{"formula": "(001) PdCaAs2 surface", "sg": "No. 63", "case": "film 6.9 angstroms in thickness", "xc": "HSE03", "computed energy gap [eV]": 0.00}
{"formula": "Ga4NPAs2", "sg": "No. 121", "xc": "HISS", "computed energy gap [eV]": 1.41}
{"formula": "Mn4Al3", "case": "(001) film, about 10 Å thick ({100} on the underlying cubic axes), with Ga for the outermost Al", "xc": "DFT-PBEsol", "computed energy gap [eV]": 0.00}
{"formula": "Au5PdCa6", "sg": "No. 65", "xc": "HISS", "computed energy gap [eV]": 0.00}
{"formula": "(001) In4CuAg2 surface", "sg": "No. 12", "case": "film 10.5 angstroms in thickness", "xc": "DFT-HSE06", "computed energy gap [eV]": 0.00}
{"formula": "PtS2", "sg": "No. 186", "xc": "sX-LDA", "computed energy gap [eV]": 0.89, "experimental value": "PtS2 (P-3m1): band gap = 0.7 eV (powder, quoted from Hulliger)"}
{"formula": "Co4Fe2SiGe3", "sg": "No. 25", "xc": "DFT-r2SCAN", "computed energy gap [eV]": 0.00}
{"formula": "Na2LaSbTeS3", "sg": "Pm", "xc": "DFT-HSE06", "computed energy gap [eV]": 1.91}
{"formula": "MnCrSb2O8", "sg": "No. 65", "xc": "DFT-PBEsol", "remark": "not the ground state", "computed energy gap [eV]": 0.00}
{"formula": "(100) PtCo2Fe surface", "sg": "No. 119", "case": "film 3.6 angstroms in thickness", "xc": "HISS", "computed energy gap [eV]": 0.00}
{"formula": "(010) HgCdMgS3 surface", "sg": "No. 44", "case": "film 6.2 angstroms in thickness", "xc": "DFT-HSE06", "computed energy gap [eV]": 2.49}
{"formula": "(100) Pt2LaMg2 surface", "sg": "No. 139", "case": "film 10.2 angstroms in thickness", "xc": "DFT-HSE06", "computed energy gap [eV]": 0.00}
{"formula": "(100) Ta3Ge2 surface", "sg": "No. 127", "case": "film 13.6 angstroms in thickness", "xc": "HSE03", "computed energy gap [eV]": 0.00}
{"formula": "(100) Ca2GeP2 surface", "sg": "No. 36", "case": "film 3.8 angstroms in thickness", "xc": "PBEsol+D3(BJ)", "computed energy gap [eV]": 1.17}
{"formula": "AlLa3Mg", "case": "thin (001)-oriented layer, t_film ≈ 11 Å, surface ∥ parent {110}_tet", "xc": "DFT-HSE06", "computed energy gap [eV]": 0.00}
{"formula": "(11-20) Cu2YLaO4 surface", "sg": "No. 164", "case": "film 3.7 angstroms in thickness", "xc": "DFT-PBEsol", "computed energy gap [eV]": 2.42}
{"formula": "(100) Ga5N2P3 surface", "sg": "No. 44", "case": "film 3.6 angstroms in thickness", "xc": "DFT (LDA)", "computed energy gap [eV]": 2.12}
{"formula": "Al5P3As2", "sg": "C2", "case": "(100) surface, 8.8 Å film", "xc": "DFT-HSE06", "computed energy gap [eV]": 1.06}
{"formula": "Sn4Pb4ZnMgTe10", "sg": "No. 6", "xc": "DFT-HSE06", "computed energy gap [eV]": 0.48}
{"formula": "ScLa3O6", "sg": "No. 38", "xc": "HSE12s+SOC", "computed energy gap [eV]": 5.30}
{"formula": "BaAgGa3", "sg": "I4mm", "case": "(100) surface, 9.0 Å film", "xc": "HSEsol", "computed energy gap [eV]": 0.00}
{"formula": "(10-10) In2Ti6O surface", "sg": "No. 164", "case": "film 20.3 angstroms in thickness", "xc": "DFT-HSE06", "computed energy gap [eV]": 0.00}
{"formula": "(001) Pd5V4 surface", "sg": "No. 139", "case": "film 5.5 angstroms in thickness", "xc": "DFT-PBEsol", "computed energy gap [eV]": 0.00}
{"formula": "CuAu3Ag2In4Sn2", "sg": "Fmm2", "xc": "DFT-HSE06", "computed energy gap [eV]": 0.00}
{"formula": "In2ZnZr3", "sg": "No. 123", "xc": "DFT-r2SCAN", "computed energy gap [eV]": 0.00}
{"formula": "(010) Hf3P surface", "sg": "No. 63", "case": "film 10.2 angstroms in thickness", "xc": "DFT-r2SCAN", "computed energy gap [eV]": 0.00}
{"formula": "(110) Mo4W2Nb surface", "sg": "No. 69", "case": "film 3.9 angstroms in thickness", "xc": "r2SCAN+SOC", "computed energy gap [eV]": 0.00}
{"formula": "Ba2AuCu", "sg": "Amm2", "case": "(010) surface, 6.8 Å film", "xc": "DFT-HSE06", "computed energy gap [eV]": 0.00}
{"formula": "rhombohedral Bi2Te3", "case": "two-dimensional (2D) nanosheet, 2L", "xc": "rev-vdW-DF2", "computed energy gap [eV]": 0.54, "experimental value": "Bi2Te3 (rhombohedral tetradymite, R-3m): band gap = 0.14 eV (film, 10 layers, 300 K, ARPES)"}
{"formula": "TlCO2H", "case": "(001) film, about 9 Å thick", "xc": "DFT-HSE06", "computed energy gap [eV]": 4.09}
{"formula": "(100) PtCaGeSi2 surface", "sg": "No. 107", "case": "film 12.8 angstroms in thickness", "xc": "DFT (LDA)", "computed energy gap [eV]": 0.00}
{"formula": "(110) V2Co2O7 surface", "sg": "No. 12", "case": "film 9.8 angstroms in thickness", "xc": "DFT-HSE06", "computed energy gap [eV]": 3.28}